First-principles data

formula & symmetry & system & theory & remark & result & measured \\
\hline
ordered InP$_{0.5}$Sb$_{0.5}$ & R3m, rhombohedral & $\mathrm{Si_{P}}$ center, 14.3% Si substitution & DFT-PBEsol & - & lattice constant a 4.355 Å; unit-cell edge length c 21.84 Å; mean distance between the dopant and its 4 nearest neighbours 2.589 Å; volume change per atom 0.116 % & - \\
Ti$_{3}$SeS$_{2}$ & Cm, monoclinic & $\mathrm{Hf_{Ti}}$ center (next to 3 S and 3 Se), 1 out of 18 & DFT-r2SCAN & - & average DOS within approximately ±0.4 eV of the Fermi level 0.254 states/eV per atom & - \\
(0001)-oriented beta-trisilicon tetranitride surface & P6$_{3}$/m, hexagonal & 7.3 Å thick film & DFT (LDA) & - & surface energy σ 3.27 J m⁻² & Si3N4 (phase not stated): mean surface energy 1.8 J/m² (powder, clean, not oxidised) \\
copper (Cu) & - & $\mathrm{Li_{Cu}}$ center, 1 out of 27 & DFT-PBE & - & average DOS within approximately ±0.4 eV of the Fermi level 0.289 states/eV per atom & - \\
Sb$_{6}$SSe$_{4}$Te$_{4}$ & Cm, monoclinic & 2D form, N = 2 layers & DFT (LDA) & doubtful & conduction band minimum below the vacuum level 5.16 eV & - \\
In$_{2}$GaAlN$_{4}$ & P3m1, trigonal & - & PBE0@PBE & - & calculated energy band gap 2.22 eV & - \\
(10-10)-oriented CoNi$_{2}$Si$_{6}$ surface & P-3m1, trigonal & 13.0 Å thick film & DFT-PBE & - & average DOS within approximately ±0.2 eV of the Fermi level 0.308 states/eV per atom & - \\
AlIn3As4 & P-43m & - & PW91 & doubtful: the gap is so narrow that the bands may be crossed or inverted & calculated energy band gap 0.02 eV & - \\
SnC$_{7}$ & P-43m, cubic & - & r²SCAN+D3(BJ) & - & calculated widest band gap in the vicinity of the Fermi level 1.532 eV; calculated gap between the highest occupied and lowest unoccupied levels 1.532 eV & - \\
IrNiGaBi & Pmn21 & (100) surface, 7.8 Å film & r²SCAN+rVV10 & - & average DOS within approximately ±0.2 eV of the Fermi level 0.505 states/eV per atom & - \\
dimolybdenum nitride (Mo$_{2}$N) & R-3m, rhombohedral & (11-20) face, 7.3 Å thick film & DFT-PBEsol & - & calculated energy band gap 0.00 eV & bulk Mo2N (phase not stated): band gap 0 eV (a metal, no gap) \\
TaMoCo$_{6}$ & P4/mmm, tetragonal & $\mathrm{W_{Ta}}$ center, 1 out of 4 & DFT-r2SCAN & - & average DOS within approximately ±0.4 eV of the Fermi level 0.785 states/eV per atom & - \\
Hf$_{2}$ZrS$_{6}$ & C2/m, monoclinic & - & MACE-MPA-0+D3(BJ) (machine-learned potential) & - & V/N 21.7 A^3/atom & - \\
Mg$_{2}$SnSiN$_{4}$ & I-4, tetragonal & - & PET-OMAD-S (machine-learned potential) & - & E$_{f}$ -0.84 eV per atom & - \\
alpha-germanium(II) selenide & Pnma, orthorhombic & 2D form, N = 2 layers & HSE06@PBE & - & conduction band minimum below the vacuum level 3.31 eV & GeSe (Pnma): electron affinity 4.27 eV (ionisation energy less the band gap) \\
ordered ZnS$_{0.6}$Se$_{0.4}$ & Cm, monoclinic & neutral $\mathrm{V_{S}}$ center (site 3 of 3), 30 atoms per supercell & DFT-PBEsol & - & mean radial displacement of the defect's first coordination shell (positive outward) -0.223 Å; maximum atomic displacement in the host lattice 0.537 Å & - \\
(11-20)-oriented ordered MgS$_{0.25}$Se$_{0.75}$ surface & P-6m2, hexagonal & 8.9 Å thick film & DFT-r2SCAN & - & VBM depth below vacuum 5.70 eV & - \\
Sr2TiHfO6 & I4/m & - & DFT-PBEsol & - & lattice constant a 5.600 Å; unit-cell edge length c 8.042 Å; crystal density 6.551 g/cm3; mean nearest-neighbour (NN) spacing 2.098 Å; average distance from Sr to its 12 nearest neighbors 2.822 Å & - \\
AlIn5As6 & Cm & - & DFT-PBEsol & - & lattice constant a 7.370 Å; unit cell dimension b 12.77 Å; unit-cell edge length c 7.375 Å; crystal density 5.332 g/cm3; mean nearest-neighbour (NN) spacing 2.561 Å; conventional-cell β 109.4 ° & - \\
(100)-oriented NaZnP surface & P4/nmm, tetragonal & 8.0 Å thick film & DFT-PBEsol & - & conduction band minimum below the vacuum level 2.94 eV & - \\
Nb$_{2}$SnS & Imm2, orthorhombic & - & DFT-PBE & - & average DOS within approximately ±0.2 eV of the Fermi level 0.473 states/eV per atom; mean carrier speed at the Fermi energy 3.237 10⁵ m/s & - \\
Ba3SrBi2 & Immm & - & PET-OMAD-S (machine-learned potential) & without LO-TO splitting & highest Γ-point phonon frequency 112 cm⁻¹ & - \\
SnPbCr2O8 & Immm & - & DFT (LDA) & - & calculated energy band gap 0.00 eV & - \\
tolbachite (CuCl2) & C2/m & sheet, 2 layers & PBE+D3(BJ) & - & largest local magnetic moment (spin contribution) 0.498 μ_B & - \\